Calculated properties

Cd4Sb2O (I4/mmm) by DFT (PBE) => calculated electronic band gap 0.00 eV
ZrCl4 (P2/c, monoclinic), -1% axial strain in the [100] direction by r²SCAN+rVV10 => calculated electronic band gap 3.98 eV
ZnSnN2 (P-6m2, hexagonal), same cell size and shape as ZnGeN2 by PBE+D3(BJ) => calculated electronic band gap 0.00 eV
KLaTi2O6 (Amm2, orthorhombic) by DFT-LDA => calculated electronic band gap 1.97 eV
In2GaSb3 (P3m1, trigonal) by PBE+D3 => calculated electronic band gap 0.00 eV
GaAl2N3 (P3m1, trigonal) by GW (G0W0 from PBE) => calculated electronic band gap 4.16 eV; vs observed: GaAl2N3 (alloy, P63mc): band gap 4.87 eV (film, optical transmittance and reflectance)
AlGa2N3 (P-3m1, trigonal) by GW (G0W0 from PBEsol) => calculated electronic band gap 2.48 eV; vs observed: AlGa2N3 (alloy, P63mc): band gap 4.09 eV (film, photoluminescence peak)
PbGeSi14 (P-42m, tetragonal), +1.6% [001] uniaxial strain, lateral dimensions fixed by DFT (PBE) (remark: doubtful: the gap is so narrow that the bands may be crossed or inverted) => calculated electronic band gap 0.07 eV
Ga2AlP3 (I-4m2, tetragonal), +1% [100] uniaxial strain, lateral dimensions fixed by HSE06@PBE => calculated electronic band gap 2.25 eV
NbMnCoIn (F-43m, cubic), same cell size and shape as NbMnCoAl by DFT (PBEsol) => calculated electronic band gap 0.00 eV
V2CO (P4/mmm, tetragonal) by DFT (PBE) (remark: not the ground state) => calculated electronic band gap 0.00 eV
Hf3ZrO8 (P-1), P-1 order with 46% unlike pairs by DFT (PBEsol) => calculated electronic band gap 3.81 eV
Si3C5 (P-43m), -2.25% biaxial strain in the (001) plane by r2SCAN meta-GGA => calculated electronic band gap 1.46 eV
M'-DyTaO4 by DFT (PBEsol) (remark: not the ground state; doubtful: the gap is so narrow that the bands may be crossed or inverted) => calculated electronic band gap 0.14 eV
GeSiO4 (P21), +1% uniaxial strain along [100] by HSE06@PBE => calculated electronic band gap 5.90 eV
Al4PN3 (Cm, monoclinic) by HSE03 => calculated electronic band gap 1.03 eV
double perovskite Cs2CuBiCl6, under 2 GPa pressure by optB88-vdW => calculated electronic band gap 0.96 eV
In2GaN3 (Cc) by r2SCAN meta-GGA => calculated electronic band gap 0.50 eV
HfSnS4 (P-3m1) by HSE06@PBE => calculated electronic band gap 1.95 eV
MoGeSi (P4/mmm, tetragonal), (001) plane strained biaxially by +1.5%, remaining dimensions unchanged by DFT (PBEsol) => calculated electronic band gap 0.00 eV
YScInN3 (P3m1, trigonal), under biaxial strain of -1.5% in the (0001) plane by DFT (PBEsol) => calculated electronic band gap 0.99 eV
ordered Ti0.5Zr0.5S2 (P-3m1, trigonal) by PBE+D3(BJ) (remark: doubtful: the gap is so narrow that the bands may be crossed or inverted) => calculated electronic band gap 0.06 eV
CuBiSeTe (R3m, rhombohedral) by DFT (PBEsol) => calculated electronic band gap 0.24 eV
CsBa2AsCl2 (P-6m2, hexagonal), +2.25% [11-20] uniaxial strain, lateral dimensions fixed by GW (G0W0 from PBE) => calculated electronic band gap 1.73 eV